Within PBEsol, orthorhombic YNi2In (space group #51) is found to have a formation energy of -0.5 eV atom⁻¹.
MoWPt4Pd4 (space group P21/m) (2 + 2 superlattice) was studied in EAM (force field), where its Voigt–Reuss–Hill shear modulus equals 42.63 GPa, its Hill Young's modulus EH equals 120.1 GPa, its polycrystalline Poisson's ratio ν (Hill average) equals 0.408, its polycrystalline longitudinal elastic wave velocity vl equals 4.134 km/s, its aggregate shear-wave velocity VS equals 1.629 km/s and its Debye temperature from elastic wave velocities equals 221.1 K.
rhombohedral HfTiFe3As2 (space group #160) (1/1 SL) was studied in MS2, where its theoretical energy band gap equals 1.0 eV.
Within G0W0+BSE, zinc-blende silicon carbide is found to have a refractive index at λ = 589 nm from the Bethe–Salpeter equation of 2.662. Measurements on it find a refractive index of 2.7104 (β, at 467 nm).
D03 Fe3Ga (space group Fm-3m) was studied in AM05, where its magnetic moment per atom equals 1.5 μ_B/atom.
tetragonal TaTiCo6 (space group #129) (2/2 SL) was studied in PBEsol (remark: doubtful), where its mean nearest-neighbor separation equals 2.508 Å, its lattice constant c equals 14.34 Å and its average bond length from Ti to its 12 closest atoms equals 2.522 Å.
orthorhombic V2B3 (space group #63) was studied in r²SCAN, where its formation energy equals -0.8 eV atom⁻¹. As measured, it has a formation enthalpy of -0.71551 eV/atom (298 K).
TiCl2I2 (space group Cmmm) was studied in PET-OMat-S+D3(BJ) (machine-learned potential), where its formation energy equals -1.4 eV atom⁻¹.
cubic RbBaP (space group #216) was studied in AFQMC, where its average volume per atom equals 38 Å³ per atom.
Within PET-OMat-S (machine-learned potential), ZrMnGaC (space group P-6m2) is found to have an average volume per atom of 14 Å³ per atom.
Within r²SCAN, tetragonal Ta5Cu (space group #123) is found to have a formation energy of 0.1 eV atom⁻¹.
Nb5RuSiGe (space group Pmm2) (1 + 1 superlattice) was studied in r2SCAN+D3(BJ)-ATM, where its average DOS within approximately ±0.4 eV of the Fermi level equals 0.488 states/eV per atom.
Within HISS, TiCr2 (space group Fd-3m) is found to have an average volume per atom of 13 Å³ per atom. Measurements on TiCr2 (P63/mmc) find a volume of 14.05 Å³/atom (diffraction).
Within PBEsol, tetragonal CoNiGa2 (space group #123) (3/3 SL) is found to have a crystal density of 9.149 g/cm³, a mean nearest-neighbor separation of 2.471 Å, a unit-cell edge length a of 2.857 Å, a lattice constant c of 17.15 Å, an average bond length from Co to its 8 closest atoms of 2.465 Å and an average bond length from Ni to its 8 closest atoms of 2.484 Å.
Within PBEsol, hexagonal titanium monosulfide (space group #187) is found to have a theoretical energy band gap of 0.0 eV.
Within PBEsol, tetragonal ZrTiMn2Co2 (space group #115) (2/2 SL) is found to have a magnetic moment per atom of 0.4 μ_B/atom.
Within LDA, D03 Fe3Ge is found to have a magnetic moment per atom of 1.2 μ_B/atom. Experiment gives Fe3Ge (Fm-3m) a saturation moment per atom of 1.323 μB (saturation magnetisation).
Within r²SCAN, CsBaSb (space group P63/mmc) is found to have a bulk modulus B of 23 GPa.
orthorhombic tin monoxide (space group #57) was studied in r2SCAN+rVV10, where its average volume per atom equals 18 Å³ per atom. In experiments on SnO (P4/nmm), the volume is 18.13 Å³/atom (296 K, diffraction).
tetragonal Pd2Al (space group #140) was studied in PBEsol, where its average DOS within approximately ±0.4 eV of the Fermi level equals 0.366 states/eV per atom.
TiPtIn (space group P63/mmc) was studied in PBEsol, where its average DOS within approximately ±0.4 eV of the Fermi level equals 0.725 states/eV per atom.
A nanosheet of chromium sulfide chloride (parallel bilayer, Cl-on-Cr stacking) was studied in LAK (remark: doubtful), where its E_vac − E_CBM equals 5.7 eV.
orthorhombic HfZrNb2 (space group #35) was studied in vdW-DF2, where its average volume per atom equals 22 Å³ per atom.
Within BLYP, tetragonal Al6BiSbTe4 (space group #123) (1/1 SL) is found to have an average DOS within approximately ±0.4 eV of the Fermi level of 0.356 states/eV per atom.
Within PBEsol, monoclinic Ir4SiGe (space group #14) (2/2 SL) is found to have a formation energy of -0.3 eV atom⁻¹.
Within HSE06, orthorhombic lanthanum tantalate (space group #36) is found to have a unit-cell edge length a of 3.940 Å, a length of lattice vector b of 14.80 Å, a lattice constant c of 5.633 Å, a crystal density of 7.762 g/cm³, a mean nearest-neighbor separation of 2.020 Å and an average bond length from La to its 9 closest atoms of 2.626 Å. Measurements on LaTaO4 (Cmc21) find a = 3.931, b = 14.793, c = 5.618 Å (diffraction, on the paper's own axes).
Within rVV10, rhombohedral V3Cr3Sn2 (space group #148) (2/2 SL) (remark: doubtful: it includes the strain energy of another functional's geometry) is found to have a formation energy of 0.1 eV atom⁻¹.
Sr4BiSbBr2 (space group P2/m) (1 + 1 superlattice) was studied in HSE06, where its crystal density equals 4.614 g/cm³, its mean nearest-neighbor separation equals 3.305 Å, its unit-cell edge length a equals 7.982 Å, its length of lattice vector b equals 4.835 Å, its lattice constant c equals 8.372 Å and its lattice angle β of the conventional cell equals 110.5 degrees.
Within r²SCAN, hexagonal BaSrAu2Si2 (space group #187) (1/1 SL) is found to have a formation energy of -0.7 eV atom⁻¹.
Within PET-MAD-S 1.6 (machine-learned potential), tetragonal BSi2As (space group #122) is found to have a bulk modulus B of 107 GPa.
Within PBEsol, hexagonal CaAuBi (space group #186) is found to have an average DOS within approximately ±0.4 eV of the Fermi level of 0.238 states/eV per atom.
Within r²SCAN, orthorhombic Zr4RuRh3 (space group #38) is found to have a formation energy of -0.8 eV atom⁻¹.